When In₃Al₂P₃As₂ (R3m) is calculated with HSE06, the calculated band gap is 1.47 eV.
When stannite Cu₂ZnSiTe₄ is calculated with SCAN+rVV10, the calculated band gap is 0.43 eV. As measured, it has a band gap of 1.47 eV (stannite, 300 K, direct).
We ran HSE06 on strontium zincate (SrZnO₂) (Cmcm) and found that its calculated band gap is 3.72 eV. In experiments on SrZnO2 (Pnma), the band gap is 3.95 eV (nanostructure, optical absorption edge).
When YCuS₂ (P3m1) (using the YCuSe₂ cell parameters) is calculated with SCAN, the calculated band gap is 1.95 eV.